Calculated properties

We ran DFT-PBEsol on NiO (R-3m) (+2% biaxial strain parallel to (0001)) and found that its unit cell dimension a is 2.984 Å, its length of lattice vector c is 6.909 Å, its mass density is 6.984 g/cc, its mean nearest-neighbour (NN) spacing is 2.072 Å, its minimum distance from Ni to its nearest neighbors is 2.072 Å and its maximum first-shell bond length around nickel is 2.072 Å. In experiments on unstrained NiO (NaCl type, rhombohedrally distorted, R-3m), a = 4.18 Å. In experiments on unstrained NiO (trigonal, R-3m), the density is 6.79 g/cm³ (296 K, X-ray density).
We ran DFT-PBEsol on Cd<sub>6</sub>S<sub>3</sub>SeTe<sub>2</sub> (P3m1) (uniaxial strain ε = -1.5% along [11-20]) and found that its unit cell dimension a is 4.316 Å, its length of lattice vector c is 21.21 Å, its mass density is 5.421 g/cc, its mean nearest-neighbour (NN) spacing is 2.605 Å, its minimum distance from Se to its nearest neighbors is 2.619 Å and its maximum first-shell bond length around selenium is 2.638 Å.
We ran PET-MAD-S 1.6 (machine-learned potential) on GeSi<sub>2</sub>N<sub>4</sub> (P2<sub>1</sub>/m) (+1.6% biaxial strain parallel to (001)) and found that its strain energy is 7.216 meV/atom and its half-trace of the in-plane stress tensor (compression negative) is 6.397 GPa.
When VWN<sub>2</sub> (Pmn2<sub>1</sub>) is calculated with DFT-r2SCAN, the mean density of states in a window of roughly ±0.2 eV centred on E<sub>F</sub> is 0.683 states/eV per atom.
We ran PET-OMat-S (machine-learned potential) on Na2HfMoO6 (R3) (+1% uniaxial strain along [1-100]) and found that its strain energy is 0.117 meV/atom and its applied uniaxial stress (σ > 0 for tension) is 1.412 GPa.
We ran DFT-PBEsol on MoCo<sub>3</sub> (P-6m2) and found that its cell volume per atom is 11.8 A^3/atom. Measurements on MoCo3 (P63/mmc) find a volume of 11.69 Å³/atom (diffraction).
When Na2TaNbO6 (R3) (-1% biaxial strain in the (0001) plane) is calculated with DFT-PBE, the perpendicular strain ε<sub>⊥</sub> along the (0001) normal is 0.594 %.
We ran DFT-PBEsol on YLuSi2O7 (C2/c) and found that its cell volume per atom is 12.8 A^3/atom.
We ran PBE+D3(BJ) on Cu<sub>4</sub>OS (P-43m) (uniaxial strain ε = +1% along [111]) and found that its strain energy is -0.016 meV/atom and its applied uniaxial stress (σ > 0 for tension) is -0.064 GPa.
When Cu is calculated with DFT-r2SCAN, the mean density of states in a window of roughly ±0.2 eV centred on E<sub>F</sub> is 0.283 states/eV per atom, the Fermi velocity averaged over the Fermi surface is 11.53 10⁵ m/s, the modulus of rigidity (Hill average) is 57.07 GPa, the polycrystalline Young's modulus (Hill) is 153.1 GPa, the elastic constant C<sub>11</sub> is 198.2 GPa and the elastic constant C<sub>12</sub> is 142.0 GPa. Experimentally, Cu (Fm-3m) has a shear modulus of 46 GPa (298 K, annealed), a Young's modulus of 120 GPa (hard drawn), a C11 of 168.4 GPa (single crystal, 300 K) and a C12 of 121 GPa (fcc, single crystal, 298 K).
When InScO3 (P3m1) is calculated with DFT-PBEsol, the cell volume per atom is 11.7 A^3/atom.
We ran SevenNet-0 (machine-learned potential) on K<sub>2</sub>BiNbO<sub>6</sub> (P4/mmm) and found that its modulus of rigidity (Hill average) is 78.56 GPa, its polycrystalline Young's modulus (Hill) is 189.9 GPa, its elastic constant C<sub>11</sub> is 260.3 GPa, its elastic constant C<sub>12</sub> is 36.41 GPa, its elastic constant C<sub>13</sub> is 33.79 GPa and its elastic constant C<sub>33</sub> is 250.1 GPa.
We ran DFT-r2SCAN on K3Cl2I (P-6m2) (at 4 GPa) and found that its direction-averaged hole mass m<sub>h</sub> (harmonic mean) is 0.863 m_0.
When RuCo2IrSi8 (Pmmm) is calculated with MACE-MPA-0 (machine-learned potential), the cell volume per atom is 14.1 A^3/atom.
We ran DFT (LDA) on CdInGaTe<sub>4</sub> (P222) and found that its m<sub>e</sub>* is 0.11 m_0.
When Cd6SSe2Te3 (P3m1) is calculated with PET-OMat-S (machine-learned potential), the cell volume per atom is 32.4 A^3/atom.
When YAlO3 (I4/mcm) is calculated with DFT-PBEsol, the static dielectric constant is 29.0. As measured, YAlO3 (Pnma) has a static permittivity of 16 (298 K).
We ran DFT-PBE on SnCdZn2O4 (Amm2) and found that its cell volume per atom is 16.0 A^3/atom.
When GaAlP<sub>2</sub> (Pmc2<sub>1</sub>) (uniaxial strain ε = +2.4% along [001]) is calculated with DFT-r2SCAN, the direction-averaged hole mass m<sub>h</sub> (harmonic mean) is 0.356 m_0.
We ran DFT-PBEsol on alpha-quartz-type BPO<sub>4</sub> and found that its E<sub>f</sub> is -2.39 eV/atom.
When CuVSeTe (Pmm2) is calculated with MACE-MPA-0 (machine-learned potential) (remark: doubtful: it includes the strain energy of another functional's geometry), the E<sub>f</sub> is -0.30 eV/atom.
When PbSn (F-43m) is calculated with PET-OMat-S (machine-learned potential), the bulk elastic modulus is 30 GPa.
When BaSrZrTiO<sub>6</sub> (Pmmm) is calculated with DFT-PBE, the direction-averaged hole mass m<sub>h</sub> (harmonic mean) is 1.237 m_0.
When TiRuTe (F-43m) (+3% biaxial strain in the (111) plane) is calculated with DFT-PBEsol, the theoretical band-gap energy is 0.51 eV.
We ran PET-MAD-S 1.6 (machine-learned potential) on Sc<sub>3</sub>CoC<sub>4</sub> (Immm) (+4.5% biaxial strain parallel to (001)) and found that its cell volume per atom is 11.7 A^3/atom. In experiments on unstrained Sc3CoC4 (Immm), the volume is 11.11 Å³/atom (293 K, diffraction).
We ran PET-OMAD-S (machine-learned potential) on Y<sub>2</sub>O<sub>3</sub> (R-3c) (+1.5% equibiaxial strain in (0001), other strain components zero) and found that its strain energy is 7.928 meV/atom and its half-trace of the in-plane stress tensor (compression negative) is 5.689 GPa.
When In<sub>2</sub>BSbAs<sub>2</sub> (Imm2) is calculated with DFT-PBEsol (remark: doubtful: the gap is so narrow that the bands may be crossed or inverted), the theoretical direct gap E<sub>g</sub>,dir is 0.035 eV.
When Fe<sub>4</sub>Ta<sub>4</sub>Si<sub>7</sub> (I4/mmm) is calculated with DFT-PBE, the unit cell dimension a is 12.54 Å and the length of lattice vector c is 5.003 Å. As measured, it has a = 12.591, c = 4.976 Å (Co4Zr4Ge7 type).
We ran DFT-PBE on MgGeSn<sub>2</sub>N<sub>4</sub> (C2) and found that its unit cell dimension a is 9.403 Å, its length of lattice vector b is 5.473 Å, its length of lattice vector c is 10.22 Å, its mass density is 5.347 g/cc, its mean nearest-neighbour (NN) spacing is 2.044 Å and its angle between the a and c axes of the conventional cell is 112.8 degrees.
When Na<sub>4</sub>Fe<sub>3</sub>ZnAs<sub>4</sub> (Pmm2) (uniaxially strained by +1% along [100], zero transverse strain) is calculated with DFT-PBE, the mean density of states in a window of roughly ±0.4 eV centred on E<sub>F</sub> is 0.631 states/eV per atom, the spin polarization around the Fermi energy is -31.46 %, the highest spin magnetic moment among all atomic sites is 2.583 μ_B, the strain energy is 0.376 meV/atom and the applied uniaxial stress (σ > 0 for tension) is 0.653 GPa.
We ran PET-OMat-S+D3(BJ) (machine-learned potential) on BiSbSeTe<sub>2</sub> (Cm) (+3% biaxial strain parallel to (001)) and found that its cell volume per atom is 31.9 A^3/atom.
We ran DFT (LDA) on Mn<sub>2</sub>PtPd<sub>5</sub> (P4/mmm) (remark: doubtful: it includes the strain energy of another functional's geometry) and found that its E<sub>f</sub> is -0.09 eV/atom.